K₂Te [Fm-3m]; GW (G0W0 from LDA); calculated E_gap 3.6 eV
NbTaLi₂O₆ [R3]; HSE06@PBE; calculated E_gap 5.4 eV
SnAg₂Au [P-6m2]; PBEsol+D3(BJ) (remark: doubtful); density of electronic states g(E) within roughly 0.2 eV on either side of the Fermi level 0.307 states/eV per atom; mean carrier speed at the Fermi energy 10.52 10⁵ m/s
SnCuAg₂ [P2₁/m], biaxially strained by +2% in the (001) plane; GGA-PBE; density of electronic states g(E) within roughly 0.2 eV on either side of the Fermi level 0.253 states/eV per atom
beta-Si₃N₄, biaxially strained by +1.5% in the (11-20) plane; GGA-PBEsol; lowest Γ-point phonon frequency excluding acoustic modes (imaginary reported as negative) 170.8 cm⁻¹; mean electronic dielectric constant ε∞ 4.343; direction-averaged n(0) 2.084 [lab value: unstrained Si3N4 (P63/m): electronic permittivity 4; unstrained Si3N4 (β, P63/m): refractive index 2.04 (single crystal, at 589 nm, along c, immersion)]
NaCa4AsO3 [P-6m2]; revTPSS; calculated direct band gap 1.106 eV
SnSi₃O₈ [C2], biaxially strained by -1.5% in the (001) plane; GGA-PBEsol; calculated direct band gap 3.492 eV
HgSnS₂ [R-3m]; GGA-PBEsol; density of electronic states g(E) within roughly 0.2 eV on either side of the Fermi level 0.356 states/eV per atom; mean carrier speed at the Fermi energy 6.026 10⁵ m/s